Simulation summary

PBEsol gives KHBr2 (R-3m) (remark: doubtful: two programs disagree under PBEsol; without LO-TO splitting) a highest phonon wavenumber at q = 0 (without LO–TO splitting) of 975 1/cm.
r2SCAN predicts that MgCd₂BeTe₄ (No. 6) has an avg. 1NN shell distance (Te site) of 2.701 Å.
r2SCANh predicts that K2ScInO4 (P2/m) has a computed band gap of 4.40 eV.
r2SCAN+rVV10 gives ScAgAl (No. 38) an electronic density of states near the Fermi level (within about 0.4 eV) of 0.633 states/eV per atom.
r2SCAN gives LuAlSi2O7 (C2) an a-axis lattice constant of 6.453 Å, a lattice parameter b of 8.199 Å, a c-axis lattice parameter of 4.559 Å, a ρ of 5.187 g/cm^3, an average nearest-neighbor distance ⟨dNN⟩ of 1.694 Å and a ∠(a, c) of the conventional cell of 100.7 deg.
r2SCAN+rVV10 predicts that CuNi4AlP (P4/mmm) has a computed band gap of 0.00 eV.
r2SCAN+rVV10 gives Y4RuCo (I422) an enthalpy of formation of -0.13 eV/atom.
optB88-vdW predicts that BaHfAs₂ (No. 194) has an enthalpy of formation of -1.15 eV/atom.
B3LYP predicts that ordered In₀.₇₅Al₀.₂₅P (No. 121) (on the lattice of In3AlAs4) has a computed Eg (direct) of 1.625 eV. As measured, In0.75Al0.25P (alloy, P63mc) has a band gap of 2.05 eV (nanostructure, 300 K, cathodoluminescence).
r2SCAN+D3(BJ)-ATM predicts that delafossite ScCuO2 (R-3m) (-2.4% uniaxial strain along [1-100]) has a lowest optical-branch frequency at the BZ center (negative for an imaginary mode) of 137.3 1/cm, a direction-averaged optical dielectric constant of 5.573 and a directionally averaged long-wavelength refractive index of 2.361.
r2SCAN gives LiLa2AuO2Te2 (P-4m2) (on the lattice of LiLa2AuO2Se2) a lowest optical-branch frequency at the BZ center (negative for an imaginary mode) of 45.13 1/cm, a direction-averaged optical dielectric constant of 7.977 and a directionally averaged long-wavelength refractive index of 2.824.
r2SCAN gives NiAs-type MgTe (P63/mmc) (-3% biaxial strain in the (11-20) plane) a c-axis lattice parameter of 6.659 Å, a ρ of 4.966 g/cm^3, an average nearest-neighbor distance ⟨dNN⟩ of 2.896 Å, a shortest Te nearest-neighbour distance of 2.896 Å, a first-shell Te bond distance (max.) of 2.964 Å and an out-of-plane strain ε⊥ for the (112̄0) orientation of 2.557 %. Experimentally, unstrained MgTe (wurtzite, P63mc) has a density of 3.86 g/cm³ (calculated density).
SevenNet-l3i5 (machine-learned potential) gives LaPbO2Cl (I4mm) a bulk modulus of 26 GPa.
HSE06 gives Cu₃GaS₄ (No. 121) an enthalpy of formation of -0.41 eV/atom.
r2SCAN predicts that B₄P₃Sb (No. 38) (-0.75% uniaxial strain along [001]) has an a-axis lattice constant of 3.336 Å, a lattice parameter b of 6.694 Å, a c-axis lattice parameter of 9.399 Å, a ρ of 4.082 g/cm^3, an average nearest-neighbor distance ⟨dNN⟩ of 1.988 Å and a shortest Sb nearest-neighbour distance of 2.145 Å.
PBEsol predicts that Mg3Zn2Se5 (I-4m2) (+3% uniaxial strain along [110]) (remark: without LO-TO splitting) has a highest phonon wavenumber at q = 0 (without LO–TO splitting) of 333 1/cm.
PBEsol gives SnSi₄C (No. 44) (remark: without LO-TO splitting) a highest phonon wavenumber at q = 0 (without LO–TO splitting) of 546 1/cm.
PBEsol predicts that ordered Pd₄Te₀.₅S₀.₅ (No. 81) (-2.4% biaxial strain in the (001) plane) (remark: without LO-TO splitting) has a highest phonon wavenumber at q = 0 (without LO–TO splitting) of 293 1/cm.
MACE-MPA-0 (machine-learned potential) gives Mg2CdZnO4 (P-4m2) (remark: without LO-TO splitting) a highest phonon wavenumber at q = 0 (without LO–TO splitting) of 567 1/cm.
PET-OMAD-S (machine-learned potential) predicts that Ba₂SrMg₂Bi₄ (No. 12) (remark: without LO-TO splitting) has a highest phonon wavenumber at q = 0 (without LO–TO splitting) of 215 1/cm.
PBEsol predicts that Sc₃InB₄ (No. 47) has a lowest optical-branch frequency at the BZ center (negative for an imaginary mode) of 132.4 1/cm, an electron-phonon coupling constant λ of 0.291 and an electron mean free path at 300 K of 8.854 nm.
vdW-DF2 predicts that Hf₂ZrSe₅S (No. 8) has an effective mass of electrons of 0.50 m_e.
PBEsol gives MgHgZn₂Te₄ (No. 115) a computed Eg (direct) of 0.750 eV.
PBEsol gives YZrCu (No. 129) a lowest optical-branch frequency at the BZ center (negative for an imaginary mode) of 94.38 1/cm.